| Compound | Symmetry | Case | Functional | Remark | Result | observed |
|---|---|---|---|---|---|---|
| strontianite (SrCO3) | - | - | RPBE | - | E_form -2.2 eV/atom | formation enthalpy = -1220.1 kJ/mol (298 K) |
| LaB6 | Pm-3m, #221 | - | B3LYP | - | cell volume per atom 10 Å³/atom | volume = 10.26 Å³/atom (diffraction) |
| SmScO3 | Pnma, #62 | - | PBE+D3 | - | lattice constant a 5.773 Å; lattice constant b 7.966 Å; cell parameter along the c axis 5.511 Å | a = 5.759, b = 7.963, c = 5.528 Å (orthorhombic perovskite, Pnma setting, powder X-ray diffraction, on the paper's own axes) |
| BaZnP2O7 | P-1, #2 | - | B3LYP | - | E_form -2.6 eV/atom | - |
| BaPd(IO3)4 | P1, #1 | - | DFT (PBE) | - | cell volume per atom 18 Å³/atom | volume = 16.60 Å³/atom (293 K, diffraction) |
| monoclinic Sr2CaWO6 | - | - | revPBE | - | E_form -2.6 eV/atom | - |
| FeB-type ThSi | - | - | DFT (r2SCAN) | - | lattice constant a 7.990 Å; lattice constant b 4.127 Å; cell parameter along the c axis 5.917 Å | a = 7.88, b = 4.15, c = 5.89 Å (diffraction, on the paper's own axes) |
| cristobalite-like BPO4 | - | at the r2SCAN geometry | CAM-B3LYP | - | calculated minimum direct band gap 13.03 eV | - |
| LiEuPSe4 | Ama2, #40 | - | RPBE | it relaxed far from the starting structure | calculated Eg 0.3 eV | band gap = 2.0 eV |
| Rb2Zn3(SeO3)4 | P21/c, #14 | - | optB88-vdW | - | E_form -1.3 eV/atom | - |
| rock-salt NiO | - | - | DFT (r2SCAN) | - | cohesive energy (Ec) 4.90 eV/atom | cohesive energy = 915 kJ/mol, or 4.74 eV per atom (heats of formation) |
| Sc5Sn3 | P63/mcm, #193 | - | DFT (r2SCAN) | - | E_form -0.7 eV/atom | - |
| KV4O10 | Cmcm, #63 | - | MS2 | - | cell volume per atom 13 Å³/atom | volume = 13.26 Å³/atom (diffraction) |
| β-HfB2O5 | - | - | RPBE | - | isotropic modulus of rigidity 125 GPa; tensile modulus (isotropic) 312 GPa; ν_iso 0.246; c11 363 GPa; c12 121 GPa; c13 88.3 GPa | - |
| TlHgCl3 | Pnma, #62 | - | PBE0 | - | lattice constant a 9.830 Å; lattice constant b 4.485 Å; cell parameter along the c axis 14.253 Å | a = 9.16, b = 4.355, c = 14.04 Å (powder X-ray diffraction, on the paper's own axes) |
| η′-Cu6Sn5 | - | - | r2SCANh | - | cell volume per atom 18 Å³/atom | volume = 17.78 Å³/atom (diffraction) |
| GaF3 | R-3c | on the r2SCAN structure | G0W0@r2SCAN | - | calculated Eg 10.2 eV | band gap = 9.8 eV |
| Tl4Ta2S11 | P-1, #2 | - | DFT (PBE) | - | cell volume per atom 29 Å³/atom | volume = 25.74 Å³/atom (diffraction) |
| γ′-Fe4N | Pm-3m, #221 | - | revPBE+D3 | - | cell volume per atom 11 Å³/atom | Fe4N (P-43m): volume = 10.89 Å³/atom (diffraction) |
| CaZn2P2 | P-3m1 | - | hybrid DFT (HSE06) | - | cell volume per atom 19 Å³/atom | volume = 19.31 Å³/atom (diffraction) |
| scheelite-type LiGdF4 | - | - | r2SCAN+rVV10 | - | isotropic modulus of rigidity 31.1 GPa; tensile modulus (isotropic) 83.4 GPa; ν_iso 0.341; c11 120 GPa; c12 60.1 GPa; c13 67.9 GPa | - |
| wurtzite InN | P63mc | - | hybrid DFT (HSE06) | without LO-TO splitting | highest-frequency Γ mode without LO–TO splitting 590 cm^-1 | InN (F-43m): highest zone-centre phonon = 457 cm⁻¹ (film, Raman scattering) |
| Th2Se5 | Pbcn, #60 | - | SCAN | - | E_form -1.7 eV/atom | - |
| CdI2-type GeI2 | P-3m1, #164 | using the r2SCAN-rVV10 relaxed structure | G0W0@r2SCAN, plus r2SCAN's shift by spin-orbit coupling | - | calculated Eg 2.7 eV | band gap = 2.59 eV (optical measurement) |